First-principles data

## BaAl4 (I4/mmm), +1.5% uniaxial strain along [001]
BLYP results
volume: 26 Å³ per atom

## BiAlO3 (I4/mcm)
PBE results
volume: 11 Å³ per atom

## Zn$_3$S$_2$Se (Cm), Imm2-type ordering
Stillinger-Weber (force field) results
volume: 21 Å³ per atom

## LaCu$_2$Sn$_2$ (P4/nmm)
r2SCAN results
volume: 21 Å³ per atom
experimental value: volume = 20.94 Å³/atom (diffraction)

## HfTiN$_2$ (P$\bar{6}$m2), biaxial ε$_∥$ = -2%, (10$\bar{1}$0) plane
CHGNet 0.3.0 (machine-learned potential) results
volume: 11 Å³ per atom

## Zn2SiO4 (I-42d)
rigid-ion Morse (force field) results
volume: 11 Å³ per atom
experimental value: Zn2SiO4 (R-3): volume = 12.52 Å³/atom (diffraction)

## NaSb (P2$_1$/c), uniaxial strain ∥ [100]: -1.5%
PET-OMat-S (machine-learned potential) results
volume: 31 Å³ per atom
experimental value: unstrained NaSb (P21/c): volume = 29.80 Å³/atom (diffraction)

## Cd$_2$ZnBr$_6$ (P$\bar{3}$m1)
PET-OMAD-S+D3(BJ) (machine-learned potential) results
volume: 26 Å³ per atom

## In$_2$NP (Pmc2$_1$), uniaxial strain ∥ [100]: +1%
PBEsol results
volume: 20 Å³ per atom

## AlB$_3$N$_4$ (Pmm2), under an applied pressure of 2 GPa
GFN1-xTB (tight binding) results
volume: 10 Å³ per atom

## Ti$_4$CrAlN$_2$ (P$\bar{6}$m2), uniaxial strain ∥ [0001]: +1%
PBEsol results
volume: 13 Å³ per atom

## Mo2SSe2Te (P21/m), +2.4% biaxial strain in the (001) plane
PBE+D3(BJ) results
volume: 21 Å³ per atom

## TiBi2S6 (Fdd2), -0.75% biaxial strain in the (001) plane
LDA results
volume: 28 Å³ per atom

## ZrOTe (F$\bar{4}$3m)
WC results
volume: 21 Å³ per atom

## Na$_4$RuPtSb$_4$ (C2/m), uniaxial strain ∥ [010]: +0.75%
MACE-MPA-0 (machine-learned potential) results
volume: 26 Å³ per atom

## Ge3Si (P3m1), +2.4% uniaxial strain along [1-100]
PBEsol results
volume: 22 Å³ per atom

## cubic rubidium hexaiodoplatinate, biaxial ε$_∥$ = +3%, (001) plane
PET-MAD-S 1.6+D3(BJ) (machine-learned potential) results
volume: 39 Å³ per atom
experimental value: unstrained Rb2PtI6 (Fm-3m): volume = 39.20 Å³/atom (diffraction)

## AuPdSnBi (P3m1)
PBE results
volume: 24 Å³ per atom

## K2Ge2CS (P3m1)
LDA results
volume: 19 Å³ per atom

## MoSiC$_2$ (Pm), Pm ordering, 50% unlike pairs
r2SCAN results
volume: 12 Å³ per atom

## IrSi$_2$ (Fm$\bar{3}$m), uniaxial strain ∥ [001]: -1.2%
PBEsol results
volume: 15 Å³ per atom

## Mg2CaHgO4 (R3m), at 10 GPa
PET-OMat-S+D3(BJ) (machine-learned potential) results
volume: 11 Å³ per atom

## KNbO$_3$ (potassium niobate) (Pm$\bar{3}$m), uniaxial strain ∥ [111]: -1.2%
LDA results
volume: 12 Å³ per atom
experimental value: unstrained KNbO3 (P4mm): volume = 12.98 Å³/atom (diffraction)

## CuTe (copper monotelluride) (Fm$\bar{3}$m)
r²SCAN+D3(BJ) results
volume: 20 Å³ per atom
experimental value: CuTe (Pmmn): volume = 22.45 Å³/atom (diffraction)